| compound | symmetry | system | expt. | method | atomic volume [Å^3/atom] |
|---|---|---|---|---|---|
| tetragonal MoIr | P4/mmm, #123 | - | MoIr (Pmma): volume = 14.64 Å³/atom (diffraction) | optB88-vdW | 15.1 |
| orthorhombic ordered BaSe₀.₂₅S₀.₅Te₀.₂₅ | Pmmm, #47 | +1% [001] uniaxial strain | - | MACE-MPA-0 (machine-learned potential) | 37.4 |
| eta-AuSn₄ | Ccce, #68 | +1.6% [001] uniaxial strain | unstrained AuSn4 (Aea2): volume = 24.84 Å³/atom (diffraction) | HSE12s | 25.5 |
| monoclinic ordered Sn₀.₅Si₀.₅C | Cm, #8 | - | - | HSE | 13.2 |
| fct CoPt | - | - | volume = 13.34 Å³/atom (diffraction) | mBEEF | 13.0 |
| MnP-type NiSi | - | +0.75% [010] uniaxial strain | unstrained NiSi (Pnma): volume = 12.15 Å³/atom (diffraction) | HSE | 11.8 |
| zeta′-Au₅Sn | - | under 5 GPa pressure | Au5Sn (R32) at ambient pressure: volume = 17.88 Å³/atom (diffraction) | rev-vdW-DF2 | 17.8 |
| cristobalite-type GeO₂ | P4₁2₁2, #92 | - | GeO2 (P42/mnm): volume = 9.23 Å³/atom (diffraction) | r2SCAN-L | 14.3 |
| cubic NbVMo₂ | F-43m, #216 | - | - | HSE | 15.3 |
| trigonal ZrHfNbN₃ | P3m1, #156 | (0001) in-plane biaxial strain of -1.5% | - | DFT-LDA | 10.8 |
| tetragonal SrC₂ | P4₂/mnm, #136 | - | SrC2 (I4/mmm): volume = 19.09 Å³/atom (diffraction) | DFT-LDA | 19.4 |
| trigonal Be₃HgS₃Se | P3m1, #156 | - | - | BLYP+U | 18.7 |
| cubic MnRh₂Al | Fm-3m, #225 | - | - | HSE | 13.7 |
| triclinic ordered YCuSnSe₂.₅S₀.₅ | P1, #1 | - | - | BEEF-vdW | 25.0 |
| tetragonal BaMg₂Cu₂ | I4/mmm, #139 | -0.75% [001] uniaxial strain | - | PET-OMat-S (machine-learned potential) | 23.8 |
| rhombohedral ordered Ga₀.₅Al₀.₅BN₂ | R3m, #160 | (0001) in-plane biaxial strain of +2% | - | BLYP | 9.1 |
| beta-GaN | - | under 4 GPa pressure | GaN (P63mc) at ambient pressure: volume = 11.52 Å³/atom (diffraction) | GGA-PBEsol | 11.1 |
| orthorhombic NiSbO₂ | C222₁, #20 | +2% [100] uniaxial strain | - | GGA-PBEsol | 13.4 |
| L12 ZrAl3 | Pm-3m | at 12 GPa | ZrAl3 (I4/mmm) at ambient pressure: volume = 17.34 Å³/atom (diffraction) | HSE | 15.6 |
| monoclinic ordered La₃N₂Se₀.₅S₀.₅ | C2/m, #12 | - | - | HSE | 20.9 |
| V2Pb | I4/mmm | - | - | DFT-LDA | 15.8 |
| delafossite PdCoO₂ | - | - | - | SevenNet-l3i5 (machine-learned potential) | 11.5 |
| rhombohedral Ga₄AlN₂As₃ | R3m, #160 | - | - | r²SCAN | 17.9 |
| CsBrCl2 | R-3m | - | - | r²SCAN | 33.5 |
| trigonal H₂As₂ZrO₆ | P-3m1, #164 | - | - | rVV10 | 13.8 |
| orthorhombic RhCu₂In | Cmmm, #65 | - | - | optPBE-vdW | 14.9 |
| rhombohedral Na₂LiAu₃C₆ | R32, #155 | - | - | PET-OMat-S+D3(BJ) (machine-learned potential) | 18.9 |
| tetragonal Sr₂PtZnN | P4/mmm, #123 | - | - | DFT-LDA | 21.1 |
| monoclinic Cd₂GeO₄ | C2/m, #12 | - | Cd2GeO4 (Pnma): volume = 13.54 Å³/atom (diffraction) | DFT-LDA | 11.5 |
| Ti₂CCl₂ MXene | - | - | - | HSE06+D3(BJ) | 14.6 |
| CdHgSe2 | R3m | - | - | GGA-PBEsol | 28.5 |
| monoclinic ScPS₂ | Cm, #8 | - | - | GGA-PBEsol | 22.4 |